Calculated properties

Task: estimate the PBE0 result for zircon-type holmium vanadate.
Answer: G (polycrystalline average) 56.2 GPa, isotropic modulus of elasticity E 149 GPa, isotropic Poisson ratio ν 0.327, C11 258 GPa, C12 49.4 GPa and C13 91.0 GPa
In experiments on it, the C11 is 246.4 GPa.

Task: estimate the revPBE result for Tl3AsSe3 (R3m) (remark: it relaxed far from the starting structure).
Answer: computed E_gap 1.28 eV
As measured, Tl3AsSe3 (R3m) has a band gap of 1.3 eV.

Q: What does LDA give for NbS2Cl2 (C2/m, monoclinic)?
A: The volume per atom is 20.3 Å^3/atom.
Measurements on it find a volume of 21.75 Å³/atom (diffraction).

Q: What does PBEsol give for CdCl2-type cobalt dichloride (remark: in its own antiferromagnetic order)?
A: The net spin moment is 0.00 μB per atom.

Task: estimate the r²SCANh result for perovskite sodium trifluoromanganate.
Answer: cell parameter a 5.729 Å, lattice parameter b 7.933 Å and cell parameter along the c axis 5.481 Å
In experiments on it, a = 5.747, b = 8.004, c = 5.548 Å (diffraction, on the paper's own axes).

Task: estimate the HSE06 result for ScSI (Pmmn, orthorhombic) (after r2SCAN+rVV10 structural relaxation).
Answer: computed smallest direct band-gap energy Eg,dir 2.74 eV

Q: What does HSE06 give for C14 Laves phase NbFe2?
A: The cell parameter a is 4.957 Å and the cell parameter along the c axis is 8.074 Å.
In experiments on it, a = 4.834 Å (MgZn2 type).

Task: estimate the HSE06+D3 result for Ba2In2Se5 (Pbca, orthorhombic).
Answer: computed E_gap 2.42 eV

Q: What does AM05 give for cerous oxide (P-3m1, trigonal)?
A: The cell parameter a is 3.792 Å and the cell parameter along the c axis is 5.965 Å.
Experimentally, it has a = 3.88, c = 6.06 Å (D5_2 type, trigonal).

Q: What does BLYP give for Sr3Cu2Sc2O5S2 (I4/mmm, tetragonal)?
A: The volume per atom is 16.4 Å^3/atom.
Experimentally, it has a volume of 15.42 Å³/atom (diffraction).

Task: estimate the r²SCAN0 result for bismuth telluride iodide (P3m1, trigonal).
Answer: electronic contribution to the dielectric constant 8.81
When BiTeI (P3m1) is measured, the electronic permittivity is 19 (in the basal plane).

Task: estimate the PBE result for ScNi2 (Fd-3m).
Answer: formation energy from the elements -0.53 eV per atom
As measured, it has a formation enthalpy of -129 kJ/mol (powder, direct synthesis calorimetry).